DFT (PBEsol) gives Sn3Pt2 (0001) [P63/mmc, hexagonal] (film thickness 6.5 Å) a work function of 3.93 eV.
MACE-MPA-0 (machine-learned potential) predicts that HfSiO4 [C2, monoclinic] has a mean atomic volume of 19.4 A^3/atom. Experimentally, HfSiO4 (I41/amd) has a volume of 10.73 Å³/atom (diffraction).
DFT-LDA gives the (100) surface of CaBeZnGe2 [P4/nmm] (4.0 Å film) a surface formation energy of 1.07 J m⁻².
DFT (PBEsol) gives FePt [C2/m, monoclinic] a density of states N(E) averaged over approximately EF ± 0.4 eV of 0.912 states/eV per atom, an electron spin polarization in an energy window around EF of -58.36 % and a maximum local spin moment of 2.895 μ_B. When FePt (chemically ordered) is measured, the ordered moment is 2.8 μB (for Fe, neutron diffraction).
DFT (PBE) gives NbNaS2 [P63/mmc, hexagonal] an a-axis length of 3.418 Å, a c-axis length of 14.26 Å, a ρ of 4.145 g/cm^3, a mean nearest-neighbour distance of 2.588 Å and a minimum nearest-neighbour distance of 2.511 Å. Experimentally, it has a = 3.366, c = 14.52 Å (diffraction).
DFT (PBEsol) predicts that NaMnSb [P4/nmm] (remark: not the ground state) has a magnetization M of 1.23 μB per atom.
DFT (PBE) predicts that GaAl5In2O12 [P1, triclinic] has an electron effective mass m* of 0.31 m₀.
r2SCAN meta-GGA predicts that a (11-20) slab of TaTiC (~9 Å thick, outermost Ta replaced by V) has a work function of 3.38 eV.